Na4TeO5 (I4), +1% (110) biaxial strain, out-of-plane dimension fixed / TPSSh / theoretical direct gap Eg,dir 3.187 eV
Sr3V2O8 (R-3m) / MS0 / theoretical direct gap Eg,dir 4.295 eV; vs measured: optical gap = 3.75 eV (powder, diffuse reflectance edge)
Ne (Fm-3m) / rVV10 / theoretical direct gap Eg,dir 11.62 eV; vs measured: Ne (Fm-3m): band gap = 21.58 eV (at an unstated temperature, by optical transmission, on a film)
Be2SnGeAs4 (I-4) / hybrid DFT (HSE06) / theoretical direct gap Eg,dir 1.642 eV
C4H10Se (P1), +0.5% biaxial strain in the (010) plane / HSE06+D3 / theoretical direct gap Eg,dir 4.819 eV / hole effective mass mh* harmonically averaged over directions 3.894 m0 / elastic strain energy 0.070 meV atom⁻¹ / avg. in-plane stress (+ = tension) 0.009 GPa
C4H6I2N2Zn (Cmcm), under 2 GPa / HSE06+D3(BJ) / theoretical direct gap Eg,dir 4.848 eV
α-PbO, strained +4.5% in shear between [100] and [001] / HISS / theoretical direct gap Eg,dir 3.709 eV / hole effective mass mh* harmonically averaged over directions 2.525 m0; vs measured: unstrained PbO (P4/nmm): smallest direct gap = 2.84 eV (300 K, optical absorption)
SrCaSnP2 (Cmc2_1), cell parameters taken from SrCaZnP2 / hybrid DFT (HSE06) / theoretical direct gap Eg,dir 0.657 eV
CTe2 (Pbcn), under 2 GPa / HSE06+D3 / theoretical direct gap Eg,dir 0.859 eV
CdZrF6 (R-3) / hybrid DFT (HSE06) / theoretical direct gap Eg,dir 8.663 eV
C7H8N4Te (P21), -3% biaxial strain in the (010) plane, other dimensions held / HISS / theoretical direct gap Eg,dir 2.620 eV
C5H10F6N2O4Se2 (P2_1/c) / HSE06+D3(BJ) / theoretical direct gap Eg,dir 5.492 eV
BaCdAsF (P4/nmm), +1.5% strain along the [001] axis, no transverse cell relaxation / DD-RSH-CAM / theoretical direct gap Eg,dir 1.950 eV
C18H4Cl4As4S4 (P-1), +3% strain along the [001] axis, no transverse cell relaxation / HSE06+D3(BJ) / theoretical direct gap Eg,dir 1.579 eV
ordered Si0.25Ge0.75 (P-4m2) / HSEsol / theoretical direct gap Eg,dir 1.180 eV
cubic K2SiF6 (Fm-3m) / GW (G0W0@PBE) / theoretical direct gap Eg,dir 11.86 eV; vs measured: optical gap = 9.6 eV (powder, 7.3 K, exciton peak in synchrotron VUV luminescence excitation spectrum)
PtHgF6 (R-3) / PBE0 / theoretical direct gap Eg,dir 4.523 eV
C10H16N4O4 (P2_1/c) / DFT (r2SCAN) / theoretical direct gap Eg,dir 3.479 eV
Nb12WO33 (C2), +1% (100) biaxial strain, out-of-plane dimension fixed / hybrid DFT (HSE06) / theoretical direct gap Eg,dir 3.611 eV / elastic strain energy 3.311 meV atom⁻¹ / avg. in-plane stress (+ = tension) 3.827 GPa
AgTlGeF6 (F-43m), on the lattice of NaTlGeF6 / HSE06@PBE / theoretical direct gap Eg,dir 4.920 eV
Si6H22N2O6P2 (P2_1/c) / optB86b-vdW / theoretical direct gap Eg,dir 4.087 eV
β-Ga2Se3 (Cc), strained +1.8% in shear between [100] and [010] / hybrid DFT (HSE06) / theoretical direct gap Eg,dir 2.117 eV; vs measured: unstrained Ga2Se3 (Cc): band gap = 2.28 eV (optical absorption edge)
C4H6N2S2Sn (Pmmn) / revM11 / theoretical direct gap Eg,dir 10.41 eV
BaPbZr2O6 (Amm2) / DFT (PBEsol) / theoretical direct gap Eg,dir 3.249 eV